DFT results

AlAgZn (P-6m2), on the lattice of MgAgZn
functional: PBEsol
calculated band-gap energy: 0.00 eV

MgTiRu2 (P4/mmm), at the lattice parameters of MgVRu2
functional: rSCAN
calculated band-gap energy: 0.00 eV

VWMo2S6Se2 (P1)
functional: HSE06+D3(BJ)
calculated band-gap energy: 0.00 eV

Ti4CuGaN2 (P-6m2)
functional: rev-vdW-DF2
calculated band-gap energy: 0.00 eV

NaInS2 (P-3m1)
functional: TASK
calculated band-gap energy: 3.16 eV
lab value: NaInS2 (R-3m): band gap = 2.3 eV

Be3Zn2S5 (R3m)
functional: PBEsol+D3(BJ)
calculated band-gap energy: 2.48 eV

Y3As2Se (C2/m)
functional: HSE12s
calculated band-gap energy: 0.00 eV

CuPS3 (P4_2/mnm), at 8 GPa
functional: HSE06
calculated band-gap energy: 1.99 eV
lab value: CuPS3 (P42/mnm) at ambient pressure: band gap = 2.2 eV (298 K, UV-vis diffuse reflectance)

AgAuS (P2_1/m), under biaxial strain of +2% in the (100) plane
functional: HSE06+D3(BJ)
calculated band-gap energy: 0.47 eV

RhCu2Al3 (P4/mmm)
functional: M06-SX
calculated band-gap energy: 0.00 eV

Mg4GeSiO8 (P3m1), at the lattice parameters of Mg4SnSiO8
functional: RS-DDH
calculated band-gap energy: 7.16 eV

PbBi2S4 (R-3m)
functional: B3LYP
calculated band-gap energy: 1.83 eV

Ba2V3O9 (P2_1), +2.25% [001] uniaxial strain
functional: r²SCAN+D3(BJ)-ATM
calculated band-gap energy: 0.74 eV

HfZrRh2As2 (R3m), at the lattice parameters of HfZrRh2Sb2
functional: evGW0@r²SCAN
calculated band-gap energy: 0.47 eV

YGe2 (I4/mmm)
functional: PBEsol
calculated band-gap energy: 0.00 eV
lab value: YGe2 (Cc (tetragonal), I41/amd): band gap = 0 eV (a metal, no gap)

BaSrSn2S4 (P2/m), at the lattice parameters of BaSrSn2Se4
functional: PBEsol
calculated band-gap energy: 1.22 eV

K2GeBr4 (C2/m)
functional: r²SCANh
calculated band-gap energy: 3.19 eV

2H-WSe2 (P6_3/mmc)
functional: LDA (VWN)
calculated band-gap energy: 0.94 eV
lab value: band gap = 1.2 eV (layer-type)

In3Ga2As5 (R3m), +3% (0001) biaxial strain, out-of-plane dimension fixed
functional: PBEsol
remark: doubtful: the gap is so narrow that the bands may be crossed or inverted
calculated band-gap energy: 0.05 eV

CdSe (R3m)
functional: HSE06
calculated band-gap energy: 1.50 eV
lab value: CdSe (hexagonal, point group 6mm): band gap = 1.75 eV (single crystal, 298 K, direct)

Y4In3GaSe2 (Pm), +2.4% [010] uniaxial strain
functional: MS-B86bl
calculated band-gap energy: 0.00 eV

HRhS2 (Pmn2_1), +2% (010) biaxial strain, out-of-plane dimension fixed
functional: HSE06+D3
remark: doubtful: the k-points may have missed a band edge, or a crossing of bands
calculated band-gap energy: 1.50 eV

BaZnO2 (Cmcm), under biaxial strain of -1% in the (001) plane
functional: HSE06
calculated band-gap energy: 3.99 eV

SnPbSi (P3m1), on the lattice of SnGeSi
functional: HSE06
calculated band-gap energy: 0.00 eV